* Ir₃FeTa₂ [Cmmm], with the lattice vectors of V₂FeIr₃: DFT-r2SCAN Debye temperature from elastic constants 440.6 K
* AgRu₉Fe₂ [P4/mmm]: DFT-PBEsol formation energy 0.27 eV/atom
* TaNaI₆ [C2/m], +1% biaxial strain parallel to (010): r²SCAN+D3(BJ) atomic volume 39.5 A^3/atom
* SnHg₂Cu₄GeSe₈ [Amm2]: DFT-r2SCAN (remark: doubtful: it includes the strain energy of another functional's geometry) formation energy -0.31 eV/atom
* MnB4 [Immm], +3% shear strain between [001] and [100]: DFT-r2SCAN total magnetic moment per atom 0.13 μ_B/atom
* ZnFeHf₄ [P4/mmm]: DFT-PBEsol N(E) within ~0.2 eV of E_F 0.614 states/eV per atom
* RuTi₃ [P4/mmm]: DFT-r2SCAN formation energy -0.39 eV/atom
* B6P3AsSb2 [P3m1]: DFT-PBEsol shear modulus (VRH average) 113.5 GPa, Young's modulus E in the Hill approximation 266.4 GPa, c11 291.0 GPa, c12 64.15 GPa, c13 43.56 GPa, c33 338.0 GPa
* MoNa₃O₄ [I4̄2m]: DFT (LDA) (remark: doubtful: it includes the strain energy of another functional's geometry) formation energy -2.06 eV/atom
* Ni₂Cu₂PtFe₂ [C2/m]: EAM (force field) compression modulus 159 GPa
* K2FeO4 [Cmcm]: DFT-PBEsol maximum site-projected spin moment 1.252 μ_B
* Al₂PtCo₃Ir₂ [Pmmm]: DFT-r2SCAN atomic volume 13.2 A^3/atom
* Mg6TiO8 [Fm-3m], +2% uniaxial strain along [001]: CAM-B3LYP calculated direct band gap 8.802 eV, strain energy E_s 2.368 meV per atom, applied uniaxial stress (σ > 0 for tension) 3.731 GPa
* Ga₁₃C₂ [R3̄m]: DFT-HSE06 formation energy 0.18 eV/atom
* Ga₂B₄N₃As₃ [Amm2]: r²SCAN+D3(BJ) formation energy 0.05 eV/atom
* Hg5Se4Te [P3m1]: Stillinger-Weber (force field) atomic volume 29.2 A^3/atom
* AgSb₂Cl₁₂ [P1̄]: r²SCAN+D3(BJ) compression modulus 15 GPa
* SnHgSr₂ [P4/mmm], P4/mmm ordering, 33% unlike pairs: GAM (remark: doubtful: it includes the strain energy of another functional's geometry) energy relative to the ordered Fm3̄m structure 45.69 meV per atom
* Sn₂Pb₅S₇ [Immm]: SOGGA calculated electronic band gap 0.00 eV
* Ge₆S₃Se₂Te [Cm], +1.2% biaxial strain parallel to (001): PET-OMAD-S (machine-learned potential) atomic volume 22.0 A^3/atom
* FeYb₂H₆ [Fm3̄m]: DFT-HSE06 lowest photon energy hν with α ≥ 10 μm⁻¹ 5.492 eV, reflectance at 589 nm 11.94 %, refractive index n (λ = 589 nm) 2.056, optical extinction coefficient at a wavelength of 589 nm 0.000, refractive index n (λ = 193 nm) 2.790, optical extinction coefficient at a wavelength of 193 nm 0.387
* Si2C3 [R3m]: r²SCAN+rVV10 atomic volume 9.7 A^3/atom
* RhCs₂F₆ [P3̄m1]: SevenNet-l3i5 (machine-learned potential) atomic volume 20.0 A^3/atom
* SnCd₂S₂Te [I4/mmm]: PET-MAD-S 1.6 (machine-learned potential) formation energy -0.46 eV/atom
* BaZn2Bi2 [I4/mmm], +1.5% uniaxial strain along [110], other dimensions held: DFT-r2SCAN (remark: doubtful) strain energy E_s 0.974 meV per atom
* C₁₄H₁₀N₄O₄ [P1̄], under uniaxial strain of -2.4% in the [100] direction: HSE06+D3(BJ) atomic volume 10.5 A^3/atom; vs observed: unstrained C14H10N4O4 (P-1): volume 10.53 Å³/atom (298 K, diffraction)
* InAgGeS₄ [I4̄]: DFT-PBEsol (remark: doubtful) hole conductivity effective mass (directional harmonic mean) 1.040 m_e
* ordered Sn₀.₇₅Ge₀.₂₅O₂ [Immm], with the lattice vectors of V₃GeO₈: DFT-r2SCAN mean nearest-neighbor separation 1.859 Å, mean bond length between the Sn site and its 6 nearest neighbours 1.953 Å
* terbium oxysulfide [I4/mmm]: DFT (LDA) total magnetic moment per atom 2.40 μ_B/atom
* YTaN2O [Ima2]: HSEsol calculated direct band gap 2.211 eV; vs observed: YTaN2O (alloy, Pnma): band gap 2.1 eV (diffuse reflectance)
* AlGa₃Zn₂O₈ [R3̄m]: MACE-MPA-0+D3(BJ) (machine-learned potential) shear modulus (VRH average) 78.17 GPa, Young's modulus E in the Hill approximation 204.7 GPa, c11 303.9 GPa, c12 130.0 GPa, c13 106.7 GPa, c33 312.8 GPa
* Eu₂Cs₂AsSb [P4mm]: SevenNet-0 (machine-learned potential) (remark: doubtful: it relaxed to a cell whose proportions differ from the given one's by over 8%; without LO-TO splitting) maximum zone-center phonon frequency (no LO-TO splitting) 125 cm-1